First-principles data

compound  space group  case  theory  remark  result  lab value
AlBiO4  Cmmm, #65  -  DFT-r2SCAN  -  θD from elastic constants 548.8 K  -
MgCd3S4  P-43m, #215  (001)-plane biaxial strain: -1.6%  MS2  -  E_strain 2.143 meV atom⁻¹; average in-plane stress (σxx + σyy)/2 (tensile > 0) -0.789 GPa  -
LiRhTe2  R-3m, #166  -  PET-MAD-S 1.6 (machine-learned potential)  -  atomic volume 23 A^3/atom  -
NbRu3Si4  R3  on the lattice of NbCo3Si4  PBEsol+DMFT  -  calculated electronic band gap 0.0 eV  -
Au4Ge4Bi3Sb  P3m1, #156  -  TPSS  doubtful: it includes the strain energy of another functional's geometry  heat of formation 0.1 eV per atom  -
InAl4As4Sb  R3m, #160  -  DFT-r2SCAN  -  lattice parameter a 4.144 Å; c 50.86 Å; theoretical density 4.242 g/cm3; average distance from each atom to its closest neighbor 2.495 Å  -
Sc3SeP2  Immm  -  DFT-HSE06  -  lowest optical-branch frequency at the BZ center (negative for an imaginary mode) 128.8 cm⁻¹  -
Zn3SSeTe  Cm, #8  -  SevenNet-0 (machine-learned potential)  -  heat of formation -0.6 eV per atom  -
YAlF6  Fm-3m  -  mBEEF  -  atomic volume 16 A^3/atom  -
VCoGa2  P4/mmm, #123  -  DFT-r2SCAN  -  atomic volume 13 A^3/atom  -
InAl3N2P2  P3m1, #156  -  DFT-HSE06  without LO-TO splitting  highest phonon wavenumber at q = 0 (without LO–TO splitting) 720 cm⁻¹  -
black elemental phosphorus  -  under uniaxial strain of -0.75% in the [100] direction  DFT (LDA)  -  atomic volume 18 A^3/atom  unstrained P (Cmce): volume 19.03 Å³/atom (293 K, diffraction)
Ca3Mg4Ag2La3  Imm2, #44  -  DFT-PBEsol  -  density of states within about 0.4 eV of the Fermi energy 0.856 states/eV per atom; isotropic shear modulus μ (Hill approximation) 19.77 GPa; VRH Young's modulus 50.43 GPa; highest zone-center phonon frequency of the computed cell 227.0 cm⁻¹; enthalpy of mixing ΔH_mix from the Fm-3m end members CaMg2La and CaAg2La 25.17 meV atom⁻¹; ν (Hill average) 0.275  -
CdAu2Zn  P4/mmm, #123  -  DFT-PBEsol  -  ρ0λ within the basal plane 8.750 10⁻¹⁶ Ω m²; product of resistivity and electron mean free path along the c direction 9.032 10⁻¹⁶ Ω m²  -
vacancy-ordered double perovskite Rb2ZrCl6  Fm-3m  -  PET-MAD-S 1.6 (machine-learned potential)  -  atomic volume 30 A^3/atom  volume 29.29 Å³/atom (diffraction)
CdZn5SSe5  Cm, #8  -  DFT-r2SCAN  -  heat of formation -0.8 eV per atom  -
IrAgIn2  Pmmm, #47  -  PET-MAD-S 1.6 (machine-learned potential)  doubtful: it relaxed to a cell whose proportions differ from the given one's by over 8%  bulk elastic modulus 99 GPa  -
GaSbSe4  P-42c, #112  -  optB88-vdW  -  atomic volume 33 A^3/atom  -
CaN6  Fddd, #70  -  DFT (LDA)  -  atomic volume 12 A^3/atom  -
Cs2TeF4Br2  I4/mmm, #139  -  DFT-r2SCAN  -  heat of formation -2.2 eV per atom  -
Ti2Nb2C3N  Cmmm  -  PET-MAD-S 1.6 (machine-learned potential)  -  bulk elastic modulus 245 GPa  -
rock-salt TaC  Fm-3m  +1.5% uniaxial strain along [110]  DFT-r2SCAN  doubtful  dimensionless electron–phonon coupling λel-ph 1.026; mean free path of electrons at 300 K 3.424 nm  unstrained TaC (rock salt, Fm-3m): electron–phonon coupling constant 0.65 (powder, by McMillan's formula, specific heat and Tc with McMillan formula)
TiCoGe  P-62m, #189  under uniaxial strain of -1.2% in the [11-20] direction  DFT-PBEsol  -  magnetic moment per atom 0.0 μB per atom  -
ScInN2  Cm  -  DFT-HSE06  -  calculated electronic band gap 2.5 eV  -